Calculated properties

Within PET-MAD-S 1.6 (machine-learned potential), Zr2PdZn in Fm-3m is found to have an energy of formation of -0.41 eV per atom.
Zr3Cr2C2N3 in I4mm was studied in LDA (remark: doubtful: it includes the strain energy of another functional's geometry), where its energy of formation equals -1.16 eV per atom.
Ba2SrAlO in P4/mmm was studied in r²SCAN, where its energy of formation equals -1.22 eV per atom.
Within r²SCAN, SrCa4O5 in No. 12 (remark: doubtful: it includes the strain energy of another functional's geometry) is found to have an energy of formation of -3.13 eV per atom.
Within HSE06+D3(BJ), C10H6I6N2O2 in No. 2 (remark: doubtful: it includes the strain energy of another functional's geometry) is found to have an energy of formation of -0.09 eV per atom.
Within PET-MAD-S 1.6 (machine-learned potential), HfTiSn4Al6 in No. 121 is found to have an energy of formation of -0.13 eV per atom.
Co2PdPtFe8 in No. 12 was studied in MACE-MPA-0 (machine-learned potential), where its energy of formation equals 0.01 eV per atom.
ZrHf2S in No. 63 was studied in r²SCAN, where its energy of formation equals -0.85 eV per atom.
Measurements on Cs2UCl6 (P-3m1) find a formation enthalpy of -1994 kJ/mol (298 K, solution calorimetry in hydrochloric acid). Cs2UCl6 in P-3m1 was studied in GGA-PBEsol, where its energy of formation equals -1.95 eV per atom.
SrAuS2 in No. 166 was studied in LDA (remark: doubtful: the cell's symmetry or starting geometry may have kept it from a lower structure), where its energy of formation equals -0.84 eV per atom.
KRb3I4 in No. 65 was studied in LDA, where its energy of formation equals -1.78 eV per atom.
Within MACE-MPA-0 (machine-learned potential), ZnCdGe2P3As in No. 1 is found to have an energy of formation of -0.14 eV per atom.
Within PET-OMat-S (machine-learned potential), MnAu5 in No. 12 is found to have an energy of formation of -0.07 eV per atom.
Ba2Sc2O5 in No. 12 was studied in vdW-DF2 (remark: doubtful: it includes the strain energy of another functional's geometry), where its energy of formation equals -3.49 eV per atom.
Within HSE06, LaIn2 in No. 65 is found to have an energy of formation of -0.65 eV per atom.
Within PET-OMAD-S (machine-learned potential), Sn2Ge2Pb3 in No. 160 is found to have an energy of formation of 0.19 eV per atom.
Sr2ZrPd3Sb4 in P-4m2 was studied in AM05, where its energy of formation equals -0.78 eV per atom.
Within GGA-PBEsol, SrAgSn in No. 189 is found to have an energy of formation of -0.48 eV per atom.
Within r²SCAN, CdGePSb in No. 7 (ordered P1 structure with 50% unlike-atom pairs) is found to have an energy of formation of -0.02 eV per atom.
SrCuOF in No. 129 was studied in SevenNet-0 (machine-learned potential), where its energy of formation equals -2.04 eV per atom.
Zr3NbGa2C2 in No. 164 (ordered P-3m1 structure with 17% unlike-atom pairs) was studied in OFR2 (remark: doubtful: it includes the strain energy of another functional's geometry), where its energy of formation equals -0.78 eV per atom.
IrTi7 in No. 225 was studied in PET-OMAD-S (machine-learned potential), where its energy of formation equals -0.14 eV per atom.
NbTaV2C4 in No. 12 was studied in OFR2 (remark: doubtful: it includes the strain energy of another functional's geometry), where its energy of formation equals -0.62 eV per atom.
Within rev-vdW-DF2, C5H3Cl2HgI2Bi in No. 15 (remark: doubtful: it includes the strain energy of another functional's geometry) is found to have an energy of formation of 0.02 eV per atom.